When Sc3MnC4 in Immm, no. 71 is calculated with DFT (r2SCAN), the compression modulus is 167 GPa.
When HgIn2SnP4 in I-42m, no. 121 is calculated with HSE06+D3, the calculated electronic band gap is 1.1 eV.
We ran r²SCAN+rVV10 on SrMg2Sb2 in P-3m1, no. 164 and found that its minimum site-exchange energy of two unlike atoms is 2.46 eV.
When monocalcium aluminate (CaAl2O4) in P21, no. 4 is calculated with r²SCAN+rVV10, the magnetization M is 0.0 Bohr magnetons per atom.
When Pd3Bi2Se2 in C2/m is calculated with DFT (r2SCAN), the compression modulus is 59 GPa.
When Ca5Cu2N4 in P4/ncc, no. 130 is calculated with DFT (r2SCAN), the ρ_calc is 3.26 g cm⁻³, the signed distance to the hull of all other phases (positive above) is -6 meV/atom and the atomization energy per atom is 4.19 eV/atom.
When PdZrF6 in Fm-3m, no. 225 is calculated with hybrid DFT (HSE06), the formation energy per atom is -3.0 eV/atom.
We ran DFT (r2SCAN) on the (31-1) surface plane of Ta2Nb2C3 in C2/m, no. 12 and found that its r2SCAN E_ads(H2O, molecular) is -0.69 eV.
When Ni3CdN in Pm-3m, no. 221 is calculated with DFT (LDA), the volume is 11 Å3/atom. Experiment gives Ni3CdN (Pm-3m) a volume of 11.40 Å³/atom (diffraction).
When TbMn4Si2 in P42/mnm, no. 136 is calculated with DFT (r2SCAN) (remark: 4f moments left out), the magnetization M is 0.0 Bohr magnetons per atom.
We ran r²SCAN+rVV10 on the (101) surface plane of ZnIn2GeN4 in I-42m, no. 121 and found that its γ_surf is 2.2 J m-2.
When a neutral Ag vacancy in Ag3AuTe2 in I4132 (Ag-rich) is calculated with r²SCAN+rVV10, the energy of formation is 0.3 eV.
We ran r²SCAN, of the electrons alone, at long wavelengths on Sr2HfS4 in Pbam, no. 55 and found that its optical index n is 2.321 and its birefringence is 0.199.
When AgReO4 in I41/a is calculated with TASK, the calculated energy difference ΔEg between the smallest direct and fundamental band gaps in TASK is 0.14 eV.
When interstitial Fe in La2ZnO4 in Pnma is calculated with DFT (r2SCAN) (remark: with one Zn atom pushed out of its site), the ΔV on adding one Fe atom is 15.8 Å3.
When HfTiN in P3m1, no. 156 is calculated with DFT (r2SCAN), the magnetization M is 0.1 Bohr magnetons per atom.
When the C_i defect in SnGe2O6 in C2/c, no. 15 is calculated with r²SCAN, against HSE06's band edges, the donor transition level below the conduction band minimum is 1.35 eV and the min(ET − EV, EC − ET) for the deepest defect level is 1.81 eV.
When BeGeAs2 in I-42d is calculated with DD-RSH-CAM with spin-orbit coupling, the calculated DD-RSH-CAM direct–fundamental gap difference Eg,dir − Eg is 0.38 eV.
We ran DFT (r2SCAN) on MnBe2Si in I-4m2, no. 119 and found that its volume is 10 Å3/atom.
When Hf4GaAlC2 in P-6m2, no. 187 is calculated with DFT (PBEsol), the volume is 16 Å3/atom.
When the (11-20) surface plane of Rb4CdP2 in R-3m, no. 166 (atoms: as cut) is calculated with HSE06, as a correction to r²SCAN+rVV10, the HSE06 ionization potential is 3.50 eV and the electron affinity χ calculated with HSE06 is 2.18 eV.
When Ni2O(PO4) in Pnma, no. 62 is calculated with DFT (r2SCAN), the formation energy per atom is -1.7 eV/atom.
We ran DFT (r2SCAN) on Cs2NbF6 in P-3m1 and found that its volume is 19 Å3/atom. Experiment gives Cs2NbF6 (P-3m1) a volume of 19.50 Å³/atom (293 K, diffraction).
When the (11-20) surface plane of Zr2Fe3Si in P63/mmc, no. 194 (slab: large) is calculated with RPBE, the RPBE ΔE_ads(*O) is -2.385 eV.